Formula, Space group, Case, Method, Volume per atom [A^3/atom], expt.
hexagonal NbPCl, P6̄m2, at 6 GPa, vdW-DF-C09, 17.1, -
YHg, Pm-3m, -, WC, 24.8, volume 24.92 Å³/atom (diffraction)
monoclinic HfWO₅, Cc, -, PBE, 12.7, -
MnGa4, Im-3m, -, PET-OMat-S (machine-learned potential), 17.7, -
CdHgZnSe3, Imm2, -, SevenNet-l3i5 (machine-learned potential), 28.0, -
tetragonal ordered BaHf₀.₅Zr₀.₂₅Ti₀.₂₅O₃, I4mm, -1% uniaxial strain along [100], PET-OMAD-S (machine-learned potential), 13.9, -
orthorhombic RuCr₂MoN₄, Pmm2, -, SevenNet-0 (machine-learned potential), 9.2, -
SrCa3O4, C2/m, -, PBEsol, 14.4, -